Computed values

strontium zirconium selenide SrZrSe3 (No. 148) by r2SCAN+rVV10 → net magnetization 0.0 μ_B/atom
KBaFe4P4 (Cmmm) by r2SCAN meta-GGA → maximum local magnetic moment 2.55 μB, saturation magnetization 0.00 T, abs((N_↑ − N_↓)/(N_↑ + N_↓)) at E_F 0.0 %, E(lowest non-FM order) − E(FM) -191 meV per magnetic atom
BrIrTe2 (No. 63) by optB86b-vdW → net magnetization 0.0 μ_B/atom
CaCo(TeO3)2 (P21/c) by r2SCAN+U → mass density 5.48 g/cm3
rubidium tantalum fluoride RbTaF6 (No. 148) by HSE06 hybrid DFT → calculated direct band gap 8.70 eV, mass density 4.40 g/cm3, energy relative to competing phases 9 meV atom⁻¹
copper fluoride CuF2 (No. 29) by r2SCAN+rVV10 → transport spin polarization for the optimal current direction 0.0 %, largest altermagnetic splitting between spin-up and spin-down bands 0.00 eV, mean altermagnetic spin-splitting energy ⟨ΔE⟩ 0.000 eV, altermagnetic (AM) stabilisation energy ΔE = min(E_non-AM) − min(E_AM) -4.1 meV per magnetic atom
zinc beryllium oxide ZnBe4O5 (No. 4) by r2SCAN meta-GGA → mass density 3.93 g/cm3, energy relative to competing phases 36 meV atom⁻¹, crystal binding energy relative to isolated atoms 5.76 eV atom⁻¹
Cs2AuSbCl6 (Fm-3m) by r2SCAN+rVV10 → bulk modulus B 35 GPa
Cl2Hg3Se2 (No. 199) by r2SCAN meta-GGA → net magnetization 0.0 μ_B/atom
I2Nb4O9 (No. 44) by r2SCAN meta-GGA → V/N 17 Å^3/atom
tungsten cobalt nickel silicide W2CoNiSi2 (No. 40) by r2SCAN meta-GGA → bulk modulus B 298 GPa
cesium palladium ruthenium fluoride CsPdRuF6 (No. 74) by r2SCAN meta-GGA → ΔE_f -2.0 eV atom⁻¹
ClLuS (No. 131) by r2SCAN+rVV10 → V/N 26 Å^3/atom
Fe2W Laves phase by r2SCAN meta-GGA → net magnetization 1.7 μ_B/atom
gadolinium copper phosphide Gd2Cu6P5 (No. 139) by r2SCAN meta-GGA (remark: the magnetic order is undecided) → net magnetization 1.1 μ_B/atom
B2 HRb by r2SCAN meta-GGA → V/N 23 Å^3/atom [experimental value: HRb (Fm-3m): volume = 27.50 Å³/atom (diffraction)]
titanium tantalum gallium carbide Ti2Ta5Ga3C4 (No. 194) by DFT (PBEsol) → V/N 13 Å^3/atom
manganese oxide MnO (No. 205) by r2SCAN+U → maximum local magnetic moment 3.95 μB, saturation magnetization 0.00 T, E(lowest non-FM order) − E(FM) -199 meV per magnetic atom [experimental value: MnO (Fm-3m): ordered moment = 4.892 μB (for Mn, bulk)]
cesium niobium molybdenum sulfide CsNbMo2S6 (No. 25) by r2SCAN+rVV10 → bulk modulus B 39 GPa
europium tantalum oxide EuTaO3 (No. 221) by r2SCAN meta-GGA → rigidity modulus 79 GPa, E-modulus 211 GPa
FeMnO5P (No. 15) by r2SCAN meta-GGA → net magnetization 0.0 μ_B/atom
strontium lanthanum titanium oxide SrLaTiO4 (No. 12) by r2SCAN meta-GGA → maximum local magnetic moment 0.58 μB
LiCu2Al intermetallic (No. 225) by r2SCAN meta-GGA → V/N 12 Å^3/atom
ordered TiSb0.5P0.5 (No. 194) by r2SCAN meta-GGA → bulk modulus B 121 GPa